Computed values

formula, symmetry, case, functional, remark, calculated band-gap energy [eV], expt.
rhombohedral InAlO3, R-3c, -, DFT (LDA), -, 2.06, -
Pb2SSe, -, "2D sheet, in-plane uniaxial ε = -2%, ⊥ shortest lattice translation", HSE06@PBE, -, 1.67, -
tetragonal Pb2HfTiO6, P4mm, -, DFT-PBEsol, -, 2.39, -
rhombohedral Rb2O6IBr, R3m, -, AM05, -, 3.41, -
orthorhombic AsVO4, Cmcm, -, DFT-PBE, doubtful: the gap is so narrow that the bands may be crossed or inverted, 0.04, -
Li7AgO4, P-43m, on the lattice of NaLi7O4, HSE06@PBE, -, 4.14, -
monoclinic CSi11, C2, -, HSE06@PBE, -, 0.97, -
2H-SiC, P63mc, -2.25% uniaxial strain along [11-20], rev-vdW-DF2, -, 2.15, "unstrained SiC (2H, P63mc): band gap 3.3 eV (298 K, indirect, approximate)"
NaCl-type SrO, -, -, HSE06@PBE, -, 5.02, "band gap 6.0 eV (NaCl type, approximate)"
h-BN, P63/mmc, +1% uniaxial strain along [0001], DFT-HSE06, -, 4.86, "unstrained BN (hexagonal, P63/mmc): band gap 6.4 eV (approximate)"
monoclinic In2GaAlP4, Pm, -, DFT-HSE06, -, 1.93, "Al0.25Ga0.25In0.5P (alloy, F-43m): band gap 2.25 eV (disordered alloy, at direct-indirect crossover composition)"
Ge3Si, R3m, -1% biaxial strain in the (10-10) plane, DFT-HSE06, -, 0.86, -
monoclinic Sc2InAlGaN5, Cm, +1.5% isotropic strain within the (001) plane, DFT-PBE, -, 1.76, -
orthorhombic LiTaO3, Cmcm, -, DFT-HSE06, -, 5.27, LiTaO3 (R3c): band gap 4.71 eV (UV absorption edge)
Mg2Bi2Te5, P-3m1, -, r²SCAN+rVV10, doubtful: so small a gap may close between the k-points, 0.06, -
trigonal WSSe, P-3m1, +2.4% strain applied along the [1-100] axis, PBE0, -, 1.90, "WSSe (P3m1): optical gap 1.9 eV (film, 1 layer, 0 K, photoluminescence)"